Computed values

formula & space group & system & functional & remark & result & observed \\
\hline
L12 TiAl3 & Pm-3m & -3% uniaxial strain along [110] & mBEEF & - & cell volume per atom 15.1 Å³ per atom & - \\
C2H7N3O2 & P-1 & +2.4% biaxial strain in the (010) plane & r²SCAN & - & electron band mass 3.43 m_e & - \\
diboron trioxide-I & - & started as P31 & BLYP & - & calculated direct gap Eg,dir 6.801 eV & - \\
wurtzite-stannite Ag2HgSe4Sn & - & +2% uniaxial strain along [010] & SOGGA & - & cell volume per atom 27.1 Å³ per atom & unstrained Ag2HgSe4Sn (Pmn21): volume = 27.13 Å³/atom (diffraction) \\
MoNb2P5Ta2 & P-6m2 & -2.25% uniaxial strain along [11-20], other dimensions held & BEEF-vdW & - & DOS near EF (about ±0.4 eV) 0.305 states/eV per atom & - \\
CHN5O3 & Cc & -2.4% uniaxial strain along [001] & r2SCAN+rVV10 & doubtful & harmonic mean of the directional hole effective masses 4.094 m_e & - \\
CoIn4Cu5 & P3m1 & on the lattice of CoAg4Cu5 & LDA & - & total magnetic moment per atom 0.00 μB/atom & - \\
arsenic monoselenide & P21/c & - & SCAN & - & electron band mass 0.61 m_e & - \\
ruthenium tetraoxide & C2/c & -1% biaxial strain in the (001) plane & HSE06+D3 & - & calculated direct gap Eg,dir 3.916 eV; energy relative to the unstrained structure 0.534 meV atom⁻¹; mean biaxial stress (tension positive) -0.237 GPa & - \\
MnRu & P4/mmm & - & rMS-RPBEl & - & cell volume per atom 12.7 Å³ per atom & - \\
H3LiO2 & C2/m & +1.5% biaxial strain in the (001) plane & LDA & doubtful & harmonic mean of the directional hole effective masses 2.788 m_e & - \\
HfZrNb2Ga2 & I4mm & - & MS2 & - & DOS near EF (about ±0.4 eV) 0.762 states/eV per atom & - \\
Sc3BiN & Pm-3m & - & rev-vdW-DF2 & - & K0 102 GPa & - \\
V4Nb2MoWS16 & Amm2 & - & rVV10 & - & total magnetic moment per atom 0.16 μB/atom & - \\
Cr4Zn2CS & P-3m1 & - & MVS & not the ground state; doubtful & total magnetic moment per atom 0.49 μB/atom & - \\
CuNbO3 & C2/m & - & PBEsol & - & cell volume per atom 13.7 Å³ per atom & volume = 13.54 Å³/atom (diffraction) \\
Ca2CrO4 & I4/mmm & - & LDA & - & DOS near EF (about ±0.2 eV) 0.331 states/eV per atom; spin polarization near the Fermi level 85.05 %; largest local spin magnetic moment μ_spin 1.585 Bohr magnetons & - \\
AgF6Ru & R-3 & +2.4% uniaxial strain along [0001] & HSE06 & doubtful & harmonic mean of the directional hole effective masses 2.090 m_e & - \\
Ga4NP2As & P3m1 & - & PBEsol+SOC & - & calculated band gap 0.00 eV & - \\
InScSe2 & P-3m1 & on the lattice of ScInTe2 & PBEsol & - & Voigt–Reuss–Hill shear modulus 12.33 GPa; E_Hill 30.52 GPa; second-order elastic constant C11 45.21 GPa; second-order elastic constant C12 7.51 GPa; second-order elastic constant C13 5.67 GPa; second-order elastic constant C33 46.28 GPa & - \\
AuPd3 & Cmmm & at 6 GPa & optB88-vdW & - & cell volume per atom 15.5 Å³ per atom & - \\
CdMg4S3Te2 & Imm2 & - & WC & - & formation enthalpy -1.06 eV atom⁻¹ & - \\
AlAu3O6 & C2/m & +0.5% uniaxial strain along [010] & PBEsol & doubtful: two programs disagree under PBEsol & cell volume per atom 12.4 Å³ per atom & - \\
TiRh & P4/mmm & -3% uniaxial strain along [001] & PET-MAD-S 1.6 (machine-learned potential) & - & energy relative to the unstrained structure 1.949 meV atom⁻¹; applied uniaxial stress (σ > 0 for tension) -0.996 GPa & - \\